Simulation summary

* rhombohedral ordered Mg0.4Cd0.4Hg0.2Te (R3m): r²SCAN+SOC computed band gap E_g 0.66 eV
* WO3 (Pbcm): HSE06 computed minimum direct band gap 2.698 eV; vs experiment: WO3 (P21/c): smallest direct gap = 3.5 eV (direct optical gap, photoelectrochemical)
* cubic Be5Pt (F-43m), -2.4% biaxial strain in the (001) plane: PBEsol energy difference ΔE with respect to the unstrained lattice 15.63 meV atom⁻¹, average in-plane stress (tensile positive) -12.09 GPa
* tetragonal ordered K0.5Rb0.5NaS (P4mm): PBEsol stiffness matrix element C13 19.05 GPa, stiffness matrix element C33 39.20 GPa, stiffness matrix element C44 11.43 GPa, ν_H 0.278, aggregate compressional wave velocity V_P 4.128 km/s, v_t (polycrystal) 2.288 km/s
* rhombohedral ordered In0.5Al0.5P0.5As0.5 (R3m), -0.5% biaxial strain in the (0001) plane: N12 atomic volume 23.4 Å^3/atom
* MgZn7O8 (P3m1): r2SCAN (remark: without LO-TO splitting) highest optical phonon frequency at Γ 557 cm^-1
* R-Nb2O5: DD-r²SCANH computed band gap E_g 4.46 eV; vs experiment: Nb2O5 (orthorhombic T-phase, Pbam): band gap = 3.42 eV (powder, UV-vis spectroscopy)
* hexagonal In3P2As (P6_3mc): PBEsol (remark: doubtful: the gap is so narrow that the bands may be inverted) directionally averaged hole effective mass (harmonic mean) 0.060 m_e
* ZrMn2O6 (P-31m), at 5 GPa: HSE06 (remark: not the ground state) volume strain ε_V -1.997 %
* monoclinic TlInCl2F4 (C2/m): r²SCAN+D3(BJ)-ATM average electron effective mass 0.55 m_e
* orthorhombic Pd4Ge (Cmmm): PBEsol atomic volume 15.5 Å^3/atom
* tetragonal TlInSeCl6 (I-4): TM formation energy from the elements -0.73 eV atom⁻¹
* GaB2NSb2 (P3m1): PBEsol atomic volume 16.1 Å^3/atom
* tetragonal Ti4ZrN4 (I4/m): PBEsol formation energy from the elements -1.78 eV atom⁻¹
* hexagonal Zr3IrAu2Zn3 (P-62m): r2SCAN (remark: doubtful: the average over energy may be far from the value at the Fermi level itself, and can even change the other way) DOS near E_F (about ±0.2 eV) 0.583 states/eV per atom
* tetragonal BeZnTe2 (P-4m2), -0.8% uniaxial strain along [110]: r2SCAN mean ε_trans 0.262 %
* orthorhombic Pt5Pb (Cmmm), on the lattice of Pt5Ga: LDA DOS near E_F (about ±0.2 eV) 0.853 states/eV per atom
* Ta3NbMo2 (P4/mmm): vdW-DF3-opt1 formation energy from the elements -0.13 eV atom⁻¹
* YLuAl2O6 (R-3): r2SCAN computed band gap E_g 5.16 eV
* rhombohedral LiAuH2 (R-3m), +3% uniaxial strain along [0001]: PBEsol energy difference ΔE with respect to the unstrained lattice 2.581 meV atom⁻¹, uniaxial stress (tension positive) 2.738 GPa
* cubic TaNiGa (F-43m), +2% biaxial strain in the (001) plane: PET-OMat-S (machine-learned potential) (remark: without LO-TO splitting) highest optical phonon frequency at Γ 255 cm^-1
* triclinic ordered Cs0.5K0.5SbS0.5Se1.5 (P1), -0.75% biaxial strain in the (001) plane: CAM-B3LYP computed minimum direct band gap 4.860 eV
* Li4CuNBrCl (Imm2), -1% biaxial strain in the (010) plane: r2SCAN atomic volume 16.2 Å^3/atom
* tetragonal ordered Zr0.5Ti0.5PtSi (P-4m2), -2.4% biaxial strain in the (100) plane: LDA computed band gap E_g 0.85 eV
* Si3C (P-4m2): PBEsol (remark: doubtful) unscreened plasma frequency along c 1.714 eV, (ρλ)_c 81.92 10⁻¹⁶ Ω m²
* trigonal SrMoF6 (P312), +1.6% biaxial strain in the (11-20) plane: HLE17 largest single-site spin moment (m_max) 1.790 μB
* trigonal ordered Mg0.5Zn0.5O (P3m1), -2% biaxial strain in the (0001) plane: HSE06 computed band gap E_g 3.34 eV; vs experiment: Mg0.5Zn0.5O (alloy): band gap = 4.5 eV (film, metastable solid solution)
* tetragonal HfCo2Ag (P4/mmm), on the lattice of HfCo2Cu: HSE06 net magnetization 0.22 μB per atom
* Mg2SiO4 (Cmc21), at 5 GPa: PBE0 computed minimum direct band gap 7.827 eV; vs experiment: Mg2SiO4 (forsterite, Pnma) at ambient pressure: band gap = 8.7 eV (300 K, normal-incidence specular reflectance)
* orthorhombic TaNb3AsBi3 (Pmm2), -2.4% uniaxial strain along [010]: HISS DOS near E_F (about ±0.2 eV) 0.189 states/eV per atom, energy difference ΔE with respect to the unstrained lattice 4.907 meV atom⁻¹, uniaxial stress (tension positive) -3.051 GPa
* tetragonal CdAs2 (I4_122), at 4.5 GPa: PBEsol (remark: without LO-TO splitting) highest optical phonon frequency at Γ 267 cm^-1
* trigonal CdZn5S4Se2 (P3m1): Stillinger-Weber (force field) K_0 81 GPa